First-principles data

Within r2SCAN, NiAs-type AlP (P63/mmc) (at 2 GPa) is found to have a lattice constant a of 3.576 Å, a c-axis lattice parameter of 5.677 Å, a mass density of 3.061 g/cm3 and an average distance from each atom to its closest neighbor of 2.506 Å. Experimentally, AlP (cubic, F-43m) at ambient pressure has a density of 2.4 g/cm³ (300 K).

Within PBEsol, LaAu2Zn2 (I4/mmm) (+1.5% [001] uniaxial strain, lateral dimensions fixed) is found to have a DOS near E_F (about ±0.2 eV) of 0.578 states/eV per atom, a strain energy of 1.583 meV per atom and a stress along the uniaxial loading direction (positive for tension) of 1.763 GPa.

VNb (Cmmm) was studied in r²SCAN+D3(BJ)-ATM, where its average volume per atom equals 16 Å³/atom.

LaThN2I (P21/m) (external pressure of 2 GPa) was studied in MACE-MPA-0 (machine-learned potential), where its average volume per atom equals 25 Å³/atom.

Al6PAs2Sb3 (P3m1) (-0.75% biaxial strain in the (0001) plane) was studied in PBEsol, where its minimum optical phonon frequency ω_min at the Γ point (imaginary modes negative) equals 33.63 1/cm, its κ_l,avg (300 K) equals 17.64 W m⁻¹ K⁻¹, its 300 K lattice thermal conductivity (LTC) transverse to the c axis equals 21.03 W m⁻¹ K⁻¹ and its average lattice thermal conductivity of the isotopically pure crystal at 300 K equals 17.79 W m⁻¹ K⁻¹.

Within HSE06, KRhS2 (R-3m) is found to have a mass density of 3.677 g/cm3, an average distance from each atom to its closest neighbor of 2.522 Å, a lattice constant a of 3.641 Å, a c-axis lattice parameter of 24.33 Å and an average distance from the K site to its 2 nearest neighbors of 2.910 Å.

Ga2AlBAs4 (P3m1) was studied in Hartree-Fock, where its average volume per atom equals 21 Å³/atom.

Within r2SCAN, ordered CuIn0.5Ga0.5TeSe (P1) is found to have a formation energy per atom of -0.4 eV per atom.

V2MoO8 (Cmm2) (+1% biaxial strain in the (001) plane) was studied in PBEsol, where its average volume per atom equals 13 Å³/atom. Experiment gives unstrained V2MoO8 (Cmm2) a volume of 13.18 Å³/atom (diffraction).

BaPdAgGa (R3m) was studied in MS1, where its formation energy per atom equals -0.5 eV per atom.

Within PBEsol, Mn2CoAl (P4mm) (remark: doubtful) is found to have a minimum optical phonon frequency ω_min at the Γ point (imaginary modes negative) of 213.1 1/cm.

Within PBEsol+SOC, CoPt4Ni (P4/mmm) (under uniaxial strain of +2.25% in the [100] direction) is found to have a net spin moment of 0.6 μB per atom.

Within MACE-MPA-0+D3(BJ) (machine-learned potential), CuAlS2 (P63/mmc) (under uniaxial strain of +1.2% in the [11-20] direction) is found to have a strain energy of 0.743 meV per atom and a stress along the uniaxial loading direction (positive for tension) of 1.101 GPa.

Within MVS, BaRh2Ga3 (P6/mmm) is found to have a DOS near E_F (about ±0.2 eV) of 0.709 states/eV per atom.

Within PBEsol, Zr2Sn (Cmmm) is found to have an average volume per atom of 22 Å³/atom.

Within PBEsol+DMFT, Rb2NbSeBrCl4 (I4mm) is found to have a largest lasting magnetic moment of any d shell in the paramagnetic regime of 0.000 Bohr magnetons and a largest instantaneous d-shell magnetic moment of 1.566 Bohr magnetons.